formula & space group & system & theory & remark & result & observed \\
\hline
Sc4In2BN7 & I4mm & - & MACE-MPA-0 (machine-learned potential) & - & wavenumber of the lowest-lying optical phonon at the Brillouin zone centre (negative if imaginary) -586.2 1/cm & - \\
monoclinic KLiMnO2 & C2/m, monoclinic & spins alternating (010) planes & LDA+U & doubtful: it includes the strain energy of another functional's geometry & energy relative to the FM-initialized state -0.78 meV per Mn atom & - \\
trigonal Au7Ni2 & P-31m, trigonal & - & DFT (LDA) & doubtful: it includes the strain energy of another functional's geometry & formation enthalpy 0.16 eV atom⁻¹ & - \\
orthorhombic Si2BiO3 & Cmcm, orthorhombic & - & DFT (LDA) & - & formation enthalpy -1.11 eV atom⁻¹ & - \\
rhombohedral CaMoF6 & R-3m, rhombohedral & on the lattice of SrMoF6 & DFT-PBEsol & - & net magnetic moment μ 0.25 μB per atom & - \\
rhombohedral In3Ga4P3As4 & R3m, rhombohedral & - & DFT-r2SCAN & doubtful: the gap is so narrow that the bands may be inverted & directional harmonic mean hole mass ⟨1/mh*⟩⁻¹ 0.140 m0 & - \\
trigonal Al6Se5S & P3m1, trigonal & at 0.5 GPa & PET-OMat-S+D3(BJ) (machine-learned potential) & - & volume per atom 23.5 Å³ per atom & - \\
triclinic MgCd2Zn2O5 & P1, triclinic & -3% biaxial strain in the (001) plane & DFT-PBEsol & doubtful: it relaxed to a cell whose proportions differ from the given one's by over 8% & directional harmonic mean hole mass ⟨1/mh*⟩⁻¹ 0.324 m0; strain energy 6.663 meV per atom; mean in-plane stress σ∥ (positive = tensile) -2.690 GPa & - \\
cubic Hf3Pt & Pm-3n, cubic & - & SOGGA & - & D(E) averaged from about 0.2 eV below to about 0.2 eV above EF 1.091 states/eV per atom & - \\
MgAu2Zn6 & C2/m & - & DFT-r2SCAN & - & volume per atom 16.0 Å³ per atom & - \\
tetragonal V5CrAs4 & P4/m, tetragonal & - & DFT-PBE & - & computed gap between occupied and unoccupied bands at the sampled k-points (may overestimate the band gap, reported as 0 below 0.1 eV) 0.00 eV & - \\
trigonal LaZrNbO6 & P-31c, trigonal & on the lattice of LaTiNbO6 & DFT-HSE06 & - & Debye temperature derived from elastic moduli 444.3 K & - \\
Fe3Ni & R-3m & - & DFT-r2SCAN & - & isotropic aggregate VS 3.232 km s⁻¹; Debye temperature derived from elastic moduli 476.6 K & - \\
tetragonal MgScTa & I4mm, tetragonal & - & MACE-MPA-0 (machine-learned potential) & - & formation enthalpy 0.11 eV atom⁻¹ & - \\
tetragonal Na2PbSiSe4 & I-42m, tetragonal & - & WC & - & directional harmonic mean hole mass ⟨1/mh*⟩⁻¹ 0.391 m0 & - \\
trigonal CuAu5Ga2Bi2 & P3m1, trigonal & - & DFT-PBEsol & - & density 12.44 g/cm^3; average nearest-neighbour interatomic distance 2.665 Å; length of lattice vector a 4.392 Å; c-axis length 12.83 Å; ⟨d⟩ from the Cu site to its 7 NNs 2.753 Å & - \\
tetragonal Pb7Si & P-4m2, tetragonal & - & SevenNet-0 (machine-learned potential) & doubtful: it relaxed to a cell whose proportions differ from the given one's by over 8%; without LO-TO splitting & highest Γ-point phonon frequency 218 1/cm & - \\
monoclinic C2I4O2Pt2 & C2/c, monoclinic & - & HSE06+D3 & - & length of lattice vector a 10.68 Å; lattice constant b 9.448 Å; c-axis length 13.08 Å; density 5.163 g/cm^3; average nearest-neighbour interatomic distance 1.872 Å; cell angle beta (conventional cell) 111.6 deg & - \\
CdPb2SnTe3S & Pm & - & PET-MAD-S 1.6 (machine-learned potential) & - & VRH shear modulus G 16.08 GPa; isotropic Young's modulus in the Voigt–Reuss–Hill (VRH) scheme 41.84 GPa; Poisson's ratio (Hill) 0.301; longitudinal acoustic velocity (polycrystalline average) 2.829 km s⁻¹; isotropic aggregate VS 1.510 km s⁻¹; Debye temperature derived from elastic moduli 159.5 K & - \\
BaNiGe2 & Cmcm & on the lattice of BaNiSn2 & DFT-PBEsol & - & average nearest-neighbour interatomic distance 2.807 Å; average first-shell bond length around the Ge site 2.614 Å & - \\
triclinic PdInF6 & P-1, triclinic & -1.2% uniaxial strain along [100] & DFT-r2SCAN & - & volume per atom 13.5 Å³ per atom & - \\
orthorhombic ScMnSi & Pnma, orthorhombic & - & PET-OMat-S (machine-learned potential) & - & bulk elastic modulus 111 GPa & - \\
rhombohedral Si7Ge2Sn5 & R3m, rhombohedral & -2.4% biaxial strain in the (10-10) plane, other dimensions held & DFT-r2SCAN & - & average nearest-neighbour interatomic distance 2.437 Å; shortest center-to-vertex distance in the Sn coordination polyhedron 2.526 Å; distance from tin to the furthest atom in its first coordination sphere 2.761 Å & - \\
rhombohedral nitrogen (N) & R-3c, rhombohedral & +1.2% shear strain between [1-100] and [11-20] & rev-vdW-DF2 & - & computed minimum direct band gap 7.096 eV & N2 (Pa-3): optical gap = 8.5 eV (film, 6 K, VUV absorption) \\